DFT results

ilmenite-type MgGeO3 (space group R-3), -3% uniaxial strain along [0001], other dimensions held by r2SCAN0 -> calculated E_gap 7.35 eV; vs experimental value: unstrained MgGeO3 (Pbca): optical gap = 5.68 eV (polycrystal, 295 K, diffuse reflectance)
monoclinic TeO2 (space group C2, No. 5) by HSE (remark: doubtful: it relaxed to a cell whose proportions differ from the given one's by over 8%) -> calculated E_gap 4.37 eV; vs experimental value: TeO2 (P41212): optical gap = 3.69 eV (from a Tauc plot for an indirect gap, at room temperature, by diffuse reflectance, on a powder)
Li2Ga2SeTe3 (space group C2) by revPBE0+SOC -> calculated E_gap 2.99 eV
monoclinic ordered Mg0.6Zn0.4O (space group C2/m, No. 12), under biaxial strain of +1.5% in the (010) plane by DSH -> calculated E_gap 5.73 eV